Calculated properties

PW91 predicts that a freestanding sheet of 3R-molybdenum diselenide (R3m, rhombohedral) (5-layer) (remark: doubtful) has an electron affinity (EA) of 4.02 eV.

r²SCAN gives the (11-20) facet of NaBiF4 (sodium bismuth fluoride) (R-3m, rhombohedral) (film thickness 8.0 Å) an electron affinity (EA) of 1.84 eV.

HSE06@PBE predicts that the (010) surface of GaAlN2 (Cm) (7.9 Å film) has an electron affinity (EA) of 3.25 eV.

GGA-PBE predicts that a freestanding sheet of SnPtSe4 (C2/m, monoclinic) (number of layers: 1) has an electron affinity (EA) of 4.51 eV.

HSE06@PBE predicts that a freestanding sheet of In2GaSe3 (Cm, monoclinic) (2-layer) has an electron affinity (EA) of 4.20 eV.

Measurements on GeS (Pnma) find an electron affinity of 4.11 eV (photoemission ionisation energy minus band gap). rev-vdW-DF2 predicts that a freestanding sheet of alpha-germanium monosulfide (4-layer) has an electron affinity (EA) of 3.80 eV.

WC predicts that the (11-20) facet of BiSb (bismuth antimonide) (R3m, rhombohedral) (film thickness 6.7 Å) has an electron affinity (EA) of 4.35 eV.

When SnO2 (rutile, P42/mnm) is measured, the electron affinity is 4.5 eV (approximate, from conduction band minimum versus vacuum). GGA-PBEsol predicts that the (0001) facet of SnO2 (tin dioxide) (P3221, trigonal) (film thickness 12.5 Å) has an electron affinity (EA) of 5.76 eV.

PBE+D3(BJ) gives the Sr2MgH6 (10-10) surface (P-3m1, trigonal) (film thickness 18.7 Å) an electron affinity (EA) of 1.20 eV.

GGA-PBE predicts that the (001) facet of CaSnO3 (calcium stannate) (Pnma, orthorhombic) (film thickness 8.4 Å) has an electron affinity (EA) of 4.74 eV.

GGA-PBE gives the ordered Si0.5Ge0.5 (100) surface (Pmma, orthorhombic) (H-capped slab of thickness 9.9 Å) an electron affinity (EA) of 3.44 eV.

HSEsol gives the (11-20) surface of InAlAsSb (P3m1) (6.5 Å film) an electron affinity (EA) of 4.27 eV.